When PbGeSi2O8 in C2/m is calculated with PBEsol, the bulk modulus K is 231 GPa.

We ran PBEsol on Ba2ZrRuO6 in Fm-3m and found that its electronic density of states near the Fermi level (within about 0.2 eV) is 0.253 states/eV per atom, its spin polarization near the Fermi level is -88.20 %, its G_VRH is 96.97 GPa, its aggregate Young's modulus Y (VRH) is 246.1 GPa, its elastic tensor component C11 is 344.9 GPa and its elastic tensor component C12 is 93.64 GPa.

We ran PBE on Fe6Co6PtNi in P4mm (4 GPa) and found that its volume is 11.6 Å³/atom.

When Pd2AgLi in Fm-3m (lattice parameters set to Pd2AgCu values) is calculated with LDA (remark: doubtful), the electronic density of states near the Fermi level (within about 0.2 eV) is 0.356 states/eV per atom.

We ran WC on YHg in Pm-3m (remark: without LO-TO splitting) and found that its ω_max(Γ) is 103 cm-1.

When MgAl2SiO6 in P-3m1 (+3% biaxial strain in the (0001) plane) is calculated with r2SCAN0, the computed smallest valence-to-conduction band gap at the same k-point is 3.403 eV.

When Na2SrPbS4 in I-42m is calculated with MS2, the computed band gap is 2.13 eV.

When Pb2ZrHfO6 in Pmm2 (+1% (001) biaxial strain) is calculated with r²SCAN, the volume is 14.5 Å³/atom.

When zinc telluride (ZnTe) in F-43m ((001)-plane biaxial strain: +3%, cell clamped out of plane) is calculated with PBEsol, the mean nearest-neighbour (NN) spacing is 2.679 Å, the shortest Te–neighbor distance in the first coordination shell is 2.679 Å and the longest Te bond length in the first coordination shell is 2.679 Å.

When Ti2ZrSnO8 in I-4 ([001] axis strained uniaxially by +2.4%) is calculated with rigid-ion Morse (force field), the volume is 11.3 Å³/atom.

We ran PBEsol on GaAlN2 in P3m1 (+0.8% biaxial strain in the (0001) plane) and found that its ε_s is 9.6.

When GeSi3C3Sn in C2 (+4.5% (001) biaxial strain) is calculated with optB88-vdW, the computed smallest valence-to-conduction band gap at the same k-point is 0.650 eV.

When rock-salt rubidium chloride in Fm-3m is calculated with PBEsol, the orientationally averaged electronic relative permittivity ε_r,∞ is 2.392, the orientationally averaged refractive index in the long-wavelength limit is 1.546 and the double refraction (n_e − n_o) is 0.000. When it is measured, the electronic permittivity is 2.19 and the refractive index is 1.493 (cubic, at 589 nm, 298 K).

We ran PET-OMat-S (machine-learned potential) on TlInAsI in Fmmm and found that its formation energy per atom is -0.21 eV per atom.

We ran r²SCAN on RbAu4In2 in I4/mcm ([001] axis strained uniaxially by -0.8%) and found that its volume is 23.9 Å³/atom. In experiments on unstrained RbAu4In2 (I4/mcm), the volume is 23.06 Å³/atom (293 K, diffraction).

When Hf2TiVO8 in C2/m (-0.8% biaxial strain in the (001) plane) is calculated with PBEsol, the volume is 11.1 Å³/atom.

When IrCu3N in Pm-3m is calculated with PBEsol, the volume is 11.1 Å³/atom.

When an isolated sheet of platinum diselenide (PtSe2) is calculated with PBE, the IP is 5.64 eV.

We ran PBEsol on In3SbBi2 in Pmm2 (+2% (001) biaxial strain) (remark: doubtful) and found that its electronic density of states near the Fermi level (within about 0.4 eV) is 0.340 states/eV per atom.

We ran PBE+D3(BJ) on 1T-titanium diselenide and found that its density ρ is 5.549 g/cm³, its mean nearest-neighbour (NN) spacing is 2.540 Å, its lattice parameter a is 3.482 Å, its cell length c is 5.867 Å and its average nearest-neighbor distance at the 6-coordinate Ti site is 2.540 Å. When it is measured, the density is 5.26 g/cm³ (hexagonal) and a = 3.54, c = 5.99 Å (CdI2 type (C6)).

We ran LDA on ordered BeI1.25Br0.75 in P1 and found that its computed smallest valence-to-conduction band gap at the same k-point is 4.604 eV.

We ran rev-vdW-DF2 on Sn4C3Ge in P3m1 (-3.6% (11-20) biaxial strain) and found that its volume is 18.3 Å³/atom.

When an isolated sheet of ordered Sb2Se1.5Te1.5 (+3% in-plane biaxial strain) is calculated with r²SCAN, the mean nearest-neighbour (NN) spacing is 2.839 Å, the vertical distance between the top and bottom atoms is 7.097 Å, the shortest Te–neighbor distance in the first coordination shell is 2.876 Å and the longest Te bond length in the first coordination shell is 3.301 Å.

When ZrPt3Se8 in P2/m (+0.8% biaxial strain in the (001) plane) is calculated with PBE+D3(BJ), the volume is 21.5 Å³/atom.

We ran LAK on Fe2Pt3Pd3 in P4mm (remark: doubtful: it includes the strain energy of another functional's geometry) and found that its formation energy per atom is -0.17 eV per atom.

We ran GW (G0W0 from PBE) on HfPtS4 in P2/m (remark: doubtful: the step to a band edge, which was taken from another method's bands, may not hold here) and found that its computed smallest valence-to-conduction band gap at the same k-point is 1.543 eV.

We ran LDA on Cd5Se2Te3 in R-3m and found that its lattice parameter a is 4.076 Å, its cell length c is 50.91 Å, its density ρ is 7.501 g/cm³ and its mean nearest-neighbour (NN) spacing is 2.871 Å.

When ordered Hf0.75Zr0.25O2 in Pmm2 is calculated with LDA, the m_e* is 0.84 mₑ.

We ran r²SCAN on Sr3HfTi2O9 in P4/mmm (+2.4% strain along the [001] axis, no transverse cell relaxation) and found that its mean nearest-neighbour (NN) spacing is 2.149 Å, its shortest O–neighbor distance in the first coordination shell is 1.968 Å and its longest O bond length in the first coordination shell is 2.133 Å.

We ran PBEsol on ordered Ni3Ge0.5Si0.5 in P4/mmm (-2% (001) biaxial strain) (remark: doubtful) and found that its electronic density of states near the Fermi level (within about 0.2 eV) is 0.441 states/eV per atom.

We ran GLLB-SC on silver plumbite (Ag2PbO2) in C2/c (-4.5% (001) biaxial strain) and found that its m_e* is 0.80 mₑ.

When YVCo3B in P6/mmm is calculated with PBE, the magnetization M is 0.00 μB per atom.